{"formula": "ferrous pyrophosphate", "sg": "C2/m, No. 12", "experimental value": "Fe2P2O7 (P21/c): volume = 11.11 Å³/atom (298 K, diffraction)", "xc": "HSE06", "cell volume per atom [Å3/atom]": 11.0}
{"formula": "MgSnS3", "sg": "R-3, No. 148", "xc": "BEEF-vdW", "hole effective mass (harmonic mean over directions) [m_e]": 0.845}
{"formula": "Nb3Co8Pt", "sg": "P3m1, No. 156", "xc": "PET-OMat-S (machine-learned potential)", "compression modulus [GPa]": 184}
{"formula": "Zr4Fe7Ge6", "sg": "Im-3m, No. 229", "xc": "PBEsol+DMFT", "largest persistent d-electron local moment in the paramagnet [μB]": 1.064, "largest instantaneous d-electron local moment [μB]": 2.022, "quasiparticle mass renormalisation": 2.363}
{"formula": "platinum(II) sulfide", "sg": "P42/m, No. 84", "case": "(100) biaxial strain, ε∥ = +2%, ε⊥ = 0", "xc": "HSE06", "remark": "doubtful: two programs disagree under PBEsol", "strain energy per atom [meV atom⁻¹]": 15.00}
{"formula": "BaAgTeF", "sg": "P4/nmm, No. 129", "case": "at the lattice parameters of EuAgTeF", "xc": "PBEsol", "average nearest-neighbour interatomic distance [Å]": 2.666, "mean distance between the barium site and the 4 closest atoms [Å]": 2.558}
{"formula": "niobium carbide", "sg": "P-6m2, No. 187", "case": "uniaxial strain ε = -0.8% along [0001]", "xc": "SCAN", "near-Fermi-level density of states (DOS, window half-width ≈ 0.2 eV) [states/eV per atom]": 0.794, "Fermi-surface average of vF [10⁵ m/s]": 3.676}
{"formula": "Zr2STe3", "sg": "P-3m1", "xc": "LDA", "near-Fermi-level density of states (DOS, window half-width ≈ 0.4 eV) [states/eV per atom]": 0.312}